Computed values

r²SCAN+SOC predicts that Nb_{Mo} (site 2 of 4) in Mo3Ta2 (space group P4/mmm, #123) (x_Nb = 16.7%) has an average DOS within approximately ±0.4 eV of the Fermi level of 0.730 states/eV per atom. SevenNet-0 (machine-learned potential) predicts that Bi_{In} in blue gold (AuIn2) (site fraction 1/16) has a ΔE_sub of 0.4 eV. DFT-r2SCAN predicts that a neutral Lu vacancy in LuF3 (space group Pm-3m) (32-atom cell) has a total magnetic moment per cell of 3 μ_B and a largest on-site spin moment of 0.472 μ_B. HISS+SOC predicts that the (110) facet of half-Heusler AsIrTi (8.3 Å slab) has a calculated band gap Eg of 0.6 eV. HISS+SOC predicts that the (010) facet of In2PSb (space group Cm, #8) (6.6 Å slab) (remark: doubtful: it includes the strain energy of another functional's geometry) has an E_surf of 0.6 J m⁻². DFT-PBEsol gives Al2GaMn (space group I4/mmm, #139) an average DOS within approximately ±0.2 eV of the Fermi level of 0.363 states/eV per atom, an avg. Fermi velocity vF of 3.829 10⁵ m/s, a spin polarization around the Fermi energy of 34.99 % and a largest on-site spin moment of 1.915 μ_B. SevenNet-0 (machine-learned potential) predicts that v_{Rh}^{×} (5-fold site) in LaP2Rh2 (space group P4/nmm, #129) (40-atom supercell, elemental reference states) has a formation energy E_f of 1.5 eV. DFT-r2SCAN gives the (110) facet of Heusler InPd2Sc (space group Fm-3m, #225) (6.9 Å slab) an average DOS within approximately ±0.2 eV of the Fermi level of 0.590 states/eV per atom. DFT-r2SCAN gives Ca_{Sr}^{×} in CaCuGe2SiSr (space group Fmmm, #69) (24-atom supercell) an average DOS within approximately ±0.4 eV of the Fermi level of 0.209 states/eV per atom. DFT-r2SCAN predicts that BrI3LiMnNa (space group P1, #1) has a longitudinal wave speed cL in a polycrystal of 1.781 km s⁻¹, a polycrystalline transverse sound velocity of 0.828 km s⁻¹ and a ΘD (elastic) of 81.87 K. HSE12s gives a sheet of SSe5Sn2Zr (space group Cm, #8) (1 layer thick) a calculated band gap Eg of 1.1 eV. DFT-r2SCAN predicts that the (010) facet of Al5GaNi6 (space group Cmmm, #65) (12.2 Å slab) has a nearest-neighbor distance averaged over all atoms of 2.449 Å, a distance between the top and bottom atomic planes of the slab of 10.39 Å and a minimum atomic pair distance r_min of 2.387 Å. TASK predicts that Mo_{Ag} in monoclinic disilver carbonate (site fraction 1/12) has a calculated maximum bandgap in the neighbourhood of the Fermi energy of 0.463 eV and a calculated E_LUMO − E_HOMO of 0.463 eV. When Ag2CO3 (P21/m) is measured, the optical gap is 2.36 eV (from a Tauc plot for an indirect gap, at an unstated temperature, by diffuse reflectance, on a powder). DFT-r2SCAN predicts that the (100) surface of Ca4Rh2Zn3 (space group C2/m) (14.5 Å film) has a calculated band gap Eg of 0.0 eV. DFT-r2SCAN predicts that Zn_{Cu} in chalcopyrite copper indium selenide (space group I-42d, #122) (site fraction 1/10) has a unit-cell edge length a of 5.826 Å, a c of 11.72 Å, a ⟨d⟩ from the doped site to its 4 NNs of 2.474 Å and a per-atom volume change ΔV/V0 of 1.213 %. HISS predicts that the (101) facet of SnV8 (space group I4/mmm, #139) (11.5 Å slab) has a vacuum work function of 3.6 eV. r²SCAN+SOC gives Sr_{i}^{×} in Pd4Sb3SnSr2 (space group P-4m2, #115) (30-atom supercell) an average DOS within approximately ±0.4 eV of the Fermi level of 0.429 states/eV per atom. EAM (force field) gives PdPtTa6 (space group Pm-3, #200) a polycrystalline transverse sound velocity of 1.774 km s⁻¹ and a ΘD (elastic) of 226.2 K. DFT-HSE06 gives a (110) film of Co2Ni2Pt (about 7 Å thick, orientation given in the ordered crystal's axes, with manganese in place of the outermost platinum) (remark: doubtful: the cells may be in different spin or electronic states, so their differences needn't come from the stated change) an average DOS within approximately ±0.2 eV of the Fermi level of 0.223 states/eV per atom, a spin polarization around the Fermi energy of -4.61 % and a largest on-site spin moment of 4.358 μ_B. r²SCANh predicts that Zr_{Ru} in Al2Ru (space group I4/mmm, #139) (site fraction 1/9) (remark: doubtful: the moment doesn't fit the electron count, so bands are partly filled on this k-mesh) has a calculated E_LUMO − E_HOMO of 0.000 eV, a total magnetic moment per cell of 1.249 μ_B and a largest on-site spin moment of 0.488 μ_B. HSEsol predicts that TaP (space group I41md) has a calculated E_LUMO − E_HOMO of 0.115 eV. DFT-r2SCAN predicts that Cl3TlZn (space group C2/m, #12) has a me* of 0.62 m0. DFT-r2SCAN gives As substituting for N (site 2 of 2) in Nb2CN (space group P-6m2) (1 in 12) a ΔE_sub of 4.4 eV. PET-OMat-S (machine-learned potential) gives In_{Ca} (site 1 of 2) in AgBr6Ca2Na (space group R3, #146) (site fraction 1/6) a ΔE_sub of 4.3 eV. SevenNet-l3i5 (machine-learned potential) predicts that Cu3Ir (space group P6_3/mmc, #194) (remark: without LO-TO splitting) has a top zone-centre optical mode of 230 cm-1. M06-SX predicts that Se_{S} (next to 4 Cd) in CdS2Zn (space group Pmm2, #25) (site fraction 1/12) has a calculated maximum bandgap in the neighbourhood of the Fermi energy of 2.408 eV and a calculated E_LUMO − E_HOMO of 2.408 eV. HISS gives the (100) facet of As3GaIn4P2 (space group C2, #5) (4.7 Å slab) (remark: doubtful) a vacuum work function of 4.4 eV. r²SCAN+SOC gives Si_{Al} in AlSb3Zr5 (space group P6_3/mcm, #193) (site fraction 1/4) (remark: doubtful: it includes the strain energy of another functional's geometry) a ΔE_sub of -0.9 eV. HISS predicts that Si_{C} in a sheet of CNb2Se2 (site fraction 1/9) (remark: doubtful: the cells may differ in a second way, such as a distortion that only some of them made, so their differences needn't come from the stated change) has an average DOS within approximately ±0.4 eV of the Fermi level of 0.090 states/eV per atom. DFT (LDA) gives Ag_{Ga} (site 1 of 3) in Ga7Te10 (space group R32, #155) (site fraction 1/14) a calculated maximum bandgap in the neighbourhood of the Fermi energy of 0.688 eV and a calculated E_LUMO − E_HOMO of 0.000 eV. HISS+SOC gives a (110) film of Cs2RbScF6 (about 13 Å thick (on the ordered crystal's own axes), with Cl for the outermost F) a calculated band gap Eg of 5.2 eV. DFT-HSE06 predicts that the (110) facet of Ag4NiSc5 (space group P4/mmm, #123) (6.9 Å slab) (remark: doubtful: it includes the strain energy of another functional's geometry) has an E_surf of 1.2 J m⁻².